Simulation summary

- rock-salt ZrN, ε_[111] = +3%, uniaxial: AM05 volume 11.9 Å³ per atom [experiment: unstrained ZrN (Fm-3m): volume = 11.99 Å³/atom (diffraction)]
- gamma-CsPbI3 [Pnma], +1% biaxial strain in the (001) plane: HSE06 hybrid DFT volume 48.0 Å³ per atom [experiment: unstrained CsPbI3 (Pnma): volume = 44.39 Å³/atom (293 K, diffraction)]
- SnLa3C [I4mm, #107]: r2SCAN meta-GGA (remark: doubtful: it relaxed to a cell whose proportions differ from the given one's by over 8%) energy of formation -0.45 eV per atom
- Al3Ni2Pt2Co4Si [Fmm2, #42]: PBEsol+SOC density of states within about 0.4 eV of the Fermi level 1.103 states/eV per atom, largest spin moment on one atom 0.470 μB, largest orbital moment on one atom, in size 0.037 μB